PtSe in P42/mmc by HSE06 => computed band-gap energy 0.93 eV
Ti4V3Mn5 in Amm2, (111) surface by r2SCAN => surface energy per unit area 2.42 J/m^2
ScV2Al4 in I4/mmm, (301) surface by PBEsol => surface energy per unit area 1.97 J/m^2
PtLi in P6̄m2, hexagonal by r2SCAN => cell volume per atom 13.6 Å³/atom; vs lab value: volume = 13.62 Å³/atom (diffraction)
Hg₂Mg₅Pr in Immm, orthorhombic by r2SCAN (remark: 4f moments left out) => net spin moment 0.00 μ_B/atom
TiTlSbO₆ in P312, trigonal by r2SCAN => electronic contribution to the dielectric constant from r2SCAN 5.40
Al₃NdCaO₇ in Cmm2, orthorhombic by r2SCAN => cell volume per atom 12.8 Å³/atom
Y3Zr2N4 in C2/m by r2SCAN => shear modulus G 110 GPa, Young's modulus of elasticity 269 GPa